RhIrAl2 [P4/mmm, #123] / DFT-PBEsol / resistivity times mean free path, ρλ (mean over directions): 19.12 10⁻¹⁶ Ω m² / resistivity times mean free path, ρλ (in the basal plane): 18.88 10⁻¹⁶ Ω m² / resistivity times mean free path, ρλ (along c): 19.61 10⁻¹⁶ Ω m² / Poisson's ratio (Hill average): 0.300 / longitudinal speed of sound in a polycrystal: 5.816 km/s / transverse speed of sound in a polycrystal: 3.106 km/s
Nb2CSi [P-6m2, #187] / DFT-PBEsol / resistivity times mean free path, ρλ (mean over directions): 18.23 10⁻¹⁶ Ω m² / resistivity times mean free path, ρλ (in the basal plane): 15.32 10⁻¹⁶ Ω m² / resistivity times mean free path, ρλ (along c): 29.41 10⁻¹⁶ Ω m² / Poisson's ratio (Hill average): 0.339 / longitudinal speed of sound in a polycrystal: 6.823 km/s / transverse speed of sound in a polycrystal: 3.365 km/s
ZrTaCN [P4/mmm, #123] / DFT-PBEsol / resistivity times mean free path, ρλ (mean over directions): 7.564 10⁻¹⁶ Ω m² / resistivity times mean free path, ρλ (in the basal plane): 7.857 10⁻¹⁶ Ω m² / resistivity times mean free path, ρλ (along c): 7.038 10⁻¹⁶ Ω m² / Poisson's ratio (Hill average): 0.232 / longitudinal speed of sound in a polycrystal: 7.159 km/s / transverse speed of sound in a polycrystal: 4.228 km/s
PdCuSn2 [P-3m1] / DFT-r2SCAN / resistivity times mean free path, ρλ (mean over directions): 10.36 10⁻¹⁶ Ω m² / resistivity times mean free path, ρλ (in the basal plane): 9.418 10⁻¹⁶ Ω m² / resistivity times mean free path, ρλ (along c): 12.96 10⁻¹⁶ Ω m² / Poisson's ratio (Hill average): 0.346 / longitudinal speed of sound in a polycrystal: 4.133 km/s / transverse speed of sound in a polycrystal: 2.003 km/s
TiWN [P3m1, #156] / DFT-PBEsol / resistivity times mean free path, ρλ (mean over directions): 10.08 10⁻¹⁶ Ω m² / resistivity times mean free path, ρλ (in the basal plane): 10.40 10⁻¹⁶ Ω m² / resistivity times mean free path, ρλ (along c): 9.499 10⁻¹⁶ Ω m² / Poisson's ratio (Hill average): 0.276 / longitudinal speed of sound in a polycrystal: 6.394 km/s / transverse speed of sound in a polycrystal: 3.557 km/s
TiHfCN [P4/mmm] / DFT-PBEsol / resistivity times mean free path, ρλ (mean over directions): 10.17 10⁻¹⁶ Ω m² / resistivity times mean free path, ρλ (in the basal plane): 10.50 10⁻¹⁶ Ω m² / resistivity times mean free path, ρλ (along c): 9.565 10⁻¹⁶ Ω m² / Poisson's ratio (Hill average): 0.204 / longitudinal speed of sound in a polycrystal: 7.449 km/s / transverse speed of sound in a polycrystal: 4.541 km/s [experiment: TiHfCN (alloy, Fm-3m): Poisson's ratio 0.21 (sound velocity)]
B2 HfRu / DFT-PBE / resistivity times mean free path, ρλ (mean over directions): 21.01 10⁻¹⁶ Ω m²
ordered Ta0.5Nb0.5C [P-6m2, #187] / DFT-r2SCAN / resistivity times mean free path, ρλ (mean over directions): 7.329 10⁻¹⁶ Ω m² / resistivity times mean free path, ρλ (in the basal plane): 6.238 10⁻¹⁶ Ω m² / resistivity times mean free path, ρλ (along c): 11.28 10⁻¹⁶ Ω m² / Poisson's ratio (Hill average): 0.322 / longitudinal speed of sound in a polycrystal: 6.476 km/s / transverse speed of sound in a polycrystal: 3.322 km/s
ZrWC2 [P-6m2, #187] / DFT-PBEsol / resistivity times mean free path, ρλ (mean over directions): 24.77 10⁻¹⁶ Ω m² / resistivity times mean free path, ρλ (in the basal plane): 36.33 10⁻¹⁶ Ω m² / resistivity times mean free path, ρλ (along c): 15.14 10⁻¹⁶ Ω m² / Poisson's ratio (Hill average): 0.281 / longitudinal speed of sound in a polycrystal: 6.846 km/s / transverse speed of sound in a polycrystal: 3.780 km/s
HfZrC [R3m, #160] / DFT-PBEsol / resistivity times mean free path, ρλ (mean over directions): 14.58 10⁻¹⁶ Ω m² / resistivity times mean free path, ρλ (in the basal plane): 12.90 10⁻¹⁶ Ω m² / resistivity times mean free path, ρλ (along c): 19.73 10⁻¹⁶ Ω m² / Poisson's ratio (Hill average): 0.266 / longitudinal speed of sound in a polycrystal: 5.001 km/s / transverse speed of sound in a polycrystal: 2.824 km/s
Mo2CGe [P-6m2, #187] / DFT-PBEsol / resistivity times mean free path, ρλ (mean over directions): 14.21 10⁻¹⁶ Ω m² / resistivity times mean free path, ρλ (in the basal plane): 18.18 10⁻¹⁶ Ω m² / resistivity times mean free path, ρλ (along c): 9.892 10⁻¹⁶ Ω m² / Poisson's ratio (Hill average): 0.257 / longitudinal speed of sound in a polycrystal: 7.175 km/s / transverse speed of sound in a polycrystal: 4.102 km/s
Ir2RhAg [P3m1, #156] / DFT-PBEsol / resistivity times mean free path, ρλ (mean over directions): 5.887 10⁻¹⁶ Ω m² / resistivity times mean free path, ρλ (in the basal plane): 5.177 10⁻¹⁶ Ω m² / resistivity times mean free path, ρλ (along c): 8.110 10⁻¹⁶ Ω m² / Poisson's ratio (Hill average): 0.315 / longitudinal speed of sound in a polycrystal: 4.921 km/s / transverse speed of sound in a polycrystal: 2.559 km/s
TiAgAl2 [P4/mmm] / DFT-r2SCAN / resistivity times mean free path, ρλ (mean over directions): 13.91 10⁻¹⁶ Ω m² / resistivity times mean free path, ρλ (in the basal plane): 17.07 10⁻¹⁶ Ω m² / resistivity times mean free path, ρλ (along c): 10.15 10⁻¹⁶ Ω m² / Poisson's ratio (Hill average): 0.265 / longitudinal speed of sound in a polycrystal: 6.166 km/s / transverse speed of sound in a polycrystal: 3.489 km/s
gamma-titanium aluminide [P4/mmm, #123] / DFT-PBEsol / resistivity times mean free path, ρλ (mean over directions): 8.658 10⁻¹⁶ Ω m² / resistivity times mean free path, ρλ (in the basal plane): 8.091 10⁻¹⁶ Ω m² / resistivity times mean free path, ρλ (along c): 10.07 10⁻¹⁶ Ω m² / Poisson's ratio (Hill average): 0.250 / longitudinal speed of sound in a polycrystal: 7.417 km/s / transverse speed of sound in a polycrystal: 4.281 km/s [experiment: TiAl (γ, P4/mmm): Poisson's ratio 0.238]
TaNb2 [I4/mmm, #139], lattice fixed to that of TaMo2 / DFT-r2SCAN / resistivity times mean free path, ρλ (mean over directions): 4.257 10⁻¹⁶ Ω m² / resistivity times mean free path, ρλ (in the basal plane): 3.954 10⁻¹⁶ Ω m² / resistivity times mean free path, ρλ (along c): 5.025 10⁻¹⁶ Ω m² / Poisson's ratio (Hill average): 0.399 / longitudinal speed of sound in a polycrystal: 5.181 km/s / transverse speed of sound in a polycrystal: 2.124 km/s
TaNbSi [P3m1, #156] / DFT-PBEsol / resistivity times mean free path, ρλ (mean over directions): 12.36 10⁻¹⁶ Ω m² / resistivity times mean free path, ρλ (in the basal plane): 11.15 10⁻¹⁶ Ω m² / resistivity times mean free path, ρλ (along c): 15.77 10⁻¹⁶ Ω m² / Poisson's ratio (Hill average): 0.395 / longitudinal speed of sound in a polycrystal: 4.785 km/s / transverse speed of sound in a polycrystal: 1.994 km/s
BaAlSi [P-6m2, #187] / DFT-PBEsol / resistivity times mean free path, ρλ (mean over directions): 20.37 10⁻¹⁶ Ω m² / resistivity times mean free path, ρλ (in the basal plane): 16.27 10⁻¹⁶ Ω m² / resistivity times mean free path, ρλ (along c): 41.02 10⁻¹⁶ Ω m² / Poisson's ratio (Hill average): 0.198 / longitudinal speed of sound in a polycrystal: 5.117 km/s / transverse speed of sound in a polycrystal: 3.140 km/s
Al (aluminum) [Fm-3m, #225] / DFT-r2SCAN / resistivity times mean free path, ρλ (mean over directions): 5.248 10⁻¹⁶ Ω m² [experiment: product of resistivity and mean free path 7.6 10⁻¹⁶ Ω m² (single crystal, by Fuchs' model, residual resistivity against thickness)]
TaNbC [P3m1, #156] / DFT-r2SCAN / resistivity times mean free path, ρλ (mean over directions): 24.03 10⁻¹⁶ Ω m² / resistivity times mean free path, ρλ (in the basal plane): 25.78 10⁻¹⁶ Ω m² / resistivity times mean free path, ρλ (along c): 21.17 10⁻¹⁶ Ω m² / Poisson's ratio (Hill average): 0.278 / longitudinal speed of sound in a polycrystal: 6.145 km/s / transverse speed of sound in a polycrystal: 3.406 km/s
WGeSi [I4mm, #107] / DFT-PBEsol / resistivity times mean free path, ρλ (mean over directions): 42.85 10⁻¹⁶ Ω m² / resistivity times mean free path, ρλ (in the basal plane): 48.69 10⁻¹⁶ Ω m² / resistivity times mean free path, ρλ (along c): 34.56 10⁻¹⁶ Ω m² / Poisson's ratio (Hill average): 0.186 / longitudinal speed of sound in a polycrystal: 6.236 km/s / transverse speed of sound in a polycrystal: 3.873 km/s
TaNbGe [P3m1, #156] / DFT-PBEsol / resistivity times mean free path, ρλ (mean over directions): 13.79 10⁻¹⁶ Ω m² / resistivity times mean free path, ρλ (in the basal plane): 13.38 10⁻¹⁶ Ω m² / resistivity times mean free path, ρλ (along c): 14.70 10⁻¹⁶ Ω m² / Poisson's ratio (Hill average): 0.394 / longitudinal speed of sound in a polycrystal: 4.509 km/s / transverse speed of sound in a polycrystal: 1.887 km/s
TiCuAl2 [P-6m2, #187] / DFT-r2SCAN / resistivity times mean free path, ρλ (mean over directions): 15.54 10⁻¹⁶ Ω m² / resistivity times mean free path, ρλ (in the basal plane): 11.31 10⁻¹⁶ Ω m² / resistivity times mean free path, ρλ (along c): 61.63 10⁻¹⁶ Ω m² / Poisson's ratio (Hill average): 0.233 / longitudinal speed of sound in a polycrystal: 6.947 km/s / transverse speed of sound in a polycrystal: 4.097 km/s
AlZrC2 [R-3m, #166] / DFT-PBEsol / resistivity times mean free path, ρλ (mean over directions): 7.805 10⁻¹⁶ Ω m² / resistivity times mean free path, ρλ (in the basal plane): 7.398 10⁻¹⁶ Ω m² / resistivity times mean free path, ρλ (along c): 8.770 10⁻¹⁶ Ω m² / Poisson's ratio (Hill average): 0.318 / longitudinal speed of sound in a polycrystal: 7.802 km/s / transverse speed of sound in a polycrystal: 4.030 km/s
HfNbB2 [R-3m, #166] / DFT-PBEsol / resistivity times mean free path, ρλ (mean over directions): 9.550 10⁻¹⁶ Ω m² / resistivity times mean free path, ρλ (in the basal plane): 9.512 10⁻¹⁶ Ω m² / resistivity times mean free path, ρλ (along c): 9.627 10⁻¹⁶ Ω m² / Poisson's ratio (Hill average): 0.253 / longitudinal speed of sound in a polycrystal: 6.313 km/s / transverse speed of sound in a polycrystal: 3.632 km/s
TiV2CN2 [P-6m2], on the lattice of TiW2CN2 / DFT-PBEsol / resistivity times mean free path, ρλ (mean over directions): 13.45 10⁻¹⁶ Ω m² / resistivity times mean free path, ρλ (in the basal plane): 10.84 10⁻¹⁶ Ω m² / resistivity times mean free path, ρλ (along c): 25.92 10⁻¹⁶ Ω m²
WTa2Pt [P4/mmm] / DFT-r2SCAN / resistivity times mean free path, ρλ (mean over directions): 9.856 10⁻¹⁶ Ω m² / resistivity times mean free path, ρλ (in the basal plane): 10.09 10⁻¹⁶ Ω m² / resistivity times mean free path, ρλ (along c): 9.417 10⁻¹⁶ Ω m² / Poisson's ratio (Hill average): 0.348 / longitudinal speed of sound in a polycrystal: 4.519 km/s / transverse speed of sound in a polycrystal: 2.183 km/s
Ag2CuRu [P3m1, #156], lattice fixed to that of Ag2CuAl / DFT-PBEsol / resistivity times mean free path, ρλ (mean over directions): 9.138 10⁻¹⁶ Ω m² / resistivity times mean free path, ρλ (in the basal plane): 8.219 10⁻¹⁶ Ω m² / resistivity times mean free path, ρλ (along c): 11.77 10⁻¹⁶ Ω m²
GaAuPdSn [P3m1, #156] / DFT-PBEsol / resistivity times mean free path, ρλ (mean over directions): 9.692 10⁻¹⁶ Ω m² / resistivity times mean free path, ρλ (in the basal plane): 9.242 10⁻¹⁶ Ω m² / resistivity times mean free path, ρλ (along c): 10.74 10⁻¹⁶ Ω m² / Poisson's ratio (Hill average): 0.433
ordered W0.5Mo0.5N [P3m1, #156] / DFT-PBEsol / resistivity times mean free path, ρλ (mean over directions): 9.079 10⁻¹⁶ Ω m² / resistivity times mean free path, ρλ (in the basal plane): 10.76 10⁻¹⁶ Ω m² / resistivity times mean free path, ρλ (along c): 6.921 10⁻¹⁶ Ω m² / Poisson's ratio (Hill average): 0.381 / longitudinal speed of sound in a polycrystal: 6.041 km/s / transverse speed of sound in a polycrystal: 2.646 km/s
Ti2CuGa [I4/mmm, #139] / DFT-PBEsol / resistivity times mean free path, ρλ (mean over directions): 7.741 10⁻¹⁶ Ω m² / resistivity times mean free path, ρλ (in the basal plane): 6.581 10⁻¹⁶ Ω m² / resistivity times mean free path, ρλ (along c): 11.96 10⁻¹⁶ Ω m² / Poisson's ratio (Hill average): 0.360 / longitudinal speed of sound in a polycrystal: 5.425 km/s / transverse speed of sound in a polycrystal: 2.540 km/s
TiMoGe2 [P4mm] / DFT-r2SCAN / resistivity times mean free path, ρλ (mean over directions): 11.93 10⁻¹⁶ Ω m² / resistivity times mean free path, ρλ (in the basal plane): 8.916 10⁻¹⁶ Ω m² / resistivity times mean free path, ρλ (along c): 36.91 10⁻¹⁶ Ω m² / Poisson's ratio (Hill average): 0.268 / longitudinal speed of sound in a polycrystal: 6.005 km/s / transverse speed of sound in a polycrystal: 3.381 km/s
WVC2 [P-6m2, #187] / DFT-PBEsol / resistivity times mean free path, ρλ (mean over directions): 9.788 10⁻¹⁶ Ω m² / resistivity times mean free path, ρλ (in the basal plane): 8.539 10⁻¹⁶ Ω m² / resistivity times mean free path, ρλ (along c): 13.83 10⁻¹⁶ Ω m² / Poisson's ratio (Hill average): 0.250 / longitudinal speed of sound in a polycrystal: 7.532 km/s / transverse speed of sound in a polycrystal: 4.349 km/s